When unstrained La2O3 (P-3m1) is measured, the band gap is 5.4 eV (single crystal, optical absorption edge). When A-type lanthanum sesquioxide (+2.4% biaxial strain in (0001), no Poisson relaxation) is calculated with GGA-PBEsol, the calculated bandgap is 3.6 eV.

Measurements on ZnO (hexagonal, P63mc) at ambient pressure find a band gap of 3.3 eV. When wurtzite zinc monoxide in No. 186 (under 4 GPa pressure) is calculated with LDA, the calculated bandgap is 0.8 eV.

In experiments on CdTe (F-43m), the band gap is 1.44 eV (298 K). When cubic cadmium(II) telluride is calculated with HSE06, the calculated bandgap is 1.3 eV.

When ScInN2 in P3m1 is calculated with GW (G0W0@PBEsol), the calculated bandgap is 2.2 eV.

Measurements on unstrained Mg2SiO4 (forsterite, Pnma) find a band gap of 8.7 eV (300 K, normal-incidence specular reflectance). When ringwoodite (dimagnesium silicate) (+1.6% biaxial strain in (001), no Poisson relaxation) is calculated with GGA-PBE, the calculated bandgap is 4.7 eV.

When TiLiTe2 in No. 164 is calculated with GGA-PBEsol, the calculated bandgap is 0.0 eV.

We ran GGA-PBE on thallium fluorosilicate (Tl2SiF6) in No. 225 (in the K2SiF6 lattice) and found that its calculated bandgap is 4.7 eV.

When Mg2BaSb2 in No. 164 (under 1.5 GPa pressure) is calculated with LDA (VWN), the calculated bandgap is 0.8 eV.

We ran GGA-PBEsol on B1 zirconium(IV) carbide ([110]–[001] shear strain: +1.12%) and found that its calculated bandgap is 0.0 eV.

In the lab, BN (F-43m) shows a band gap of 6.0 eV (cubic). We ran GGA-PBEsol on zinc-blende boron nitride and found that its calculated bandgap is 4.3 eV.

We ran GGA-PBEsol on B2AsSb in P-4m2 and found that its calculated bandgap is 0.7 eV.

We ran GGA-PBE on BAlN2 in No. 115 and found that its calculated bandgap is 3.1 eV.

We ran HSE06 on Al3Ba3SiGe2H3 in No. 146 and found that its calculated bandgap is 1.1 eV.

As measured, Sc (P63/mmc) at ambient pressure has a band gap of 0 eV (a metal, no gap). When hcp Sc in P63/mmc (at 4.5 GPa) is calculated with GGA-PBE, the calculated bandgap is 0.0 eV.

When B2 RhY in No. 221 is calculated with TPSS, the calculated bandgap is 0.0 eV.

In experiments on unstrained Ba (Im-3m), the band gap is 0 eV (a metal, no gap). We ran GGA-PBEsol on body-centered cubic elemental barium (uniaxial ε_[111] = +2.4%, ε_⊥ = 0) and found that its calculated bandgap is 0.0 eV.

When LuCsS2 in No. 166 is calculated with GGA-PBE, the calculated bandgap is 2.1 eV.

As measured, BeTe (F-43m) has a band gap of 2.8 eV. We ran PW91 on beryllium telluride (BeTe) in No. 216 and found that its calculated bandgap is 2.0 eV.

Measurements on ZnTe (P63mc) find a band gap of 2.3 eV (nanostructure, micro-photoluminescence of single nanowires at room temperature). When wurtzite zinc telluride in No. 186 (biaxially strained by -3.6% in the (0001) plane) is calculated with AM05, the calculated bandgap is 1.3 eV.

When ordered Rb0.5Li0.5I in No. 123 is calculated with rev-vdW-DF2, the calculated bandgap is 3.0 eV.

We ran HSE06 on CuLaO2 in No. 12 and found that its calculated bandgap is 3.9 eV.

In the lab, AlAs (F-43m) shows a band gap of 2.2 eV (zinc blende, 300 K). We ran HSE06 on B3 aluminium arsenide and found that its calculated bandgap is 2.1 eV.

We ran r2SCAN+rVV10 on YCd in Pm-3m and found that its calculated bandgap is 0.0 eV.

When perovskite potassium zinc trifluoride in No. 221 is calculated with GGA-PBEsol, the calculated bandgap is 3.6 eV.

We ran GGA-PBEsol on ordered Ga0.5Al0.5N in No. 166 (uniaxial ε_[0001] = +1.6%, ε_⊥ = 0) and found that its calculated bandgap is 2.1 eV.

Measurements on unstrained Li (bcc, Im-3m) find a band gap of 0 eV (a metal, no gap). We ran LDA on elemental lithium (Li) in No. 229 (biaxially strained by +1.6% in the (001) plane) and found that its calculated bandgap is 0.0 eV.

Experiment gives unstrained Sb (amorphous) a band gap of 0.1 eV. When rhombohedral elemental antimony in No. 166 (biaxially strained by -1% in the (0001) plane) is calculated with r²SCAN, the calculated bandgap is 0.0 eV.

When TiTaWAl5 in P4/mmm is calculated with LDA+SOC, the calculated bandgap is 0.0 eV.

As measured, unstrained Cu (Fm-3m) has a band gap of 0 eV (a metal, no gap). We ran rVV10 on fcc copper (biaxially strained by -1.6% in the (001) plane) and found that its calculated bandgap is 0.0 eV.

In the lab, NaI (Fm-3m) at ambient pressure shows a band gap of 6.0 eV. When B1 sodium iodide (under 1.5 GPa pressure) is calculated with LDA, the calculated bandgap is 3.6 eV.

Measurements on IrO2 (rutile, P42/mnm) at ambient pressure find a band gap of 0 eV (metallic, no gap). When rutile-type iridium(IV) oxide (under 3 GPa pressure) is calculated with GGA-PBE, the calculated bandgap is 0.0 eV.

When Li2KSb in No. 225 is calculated with r²SCAN, the calculated bandgap is 1.9 eV.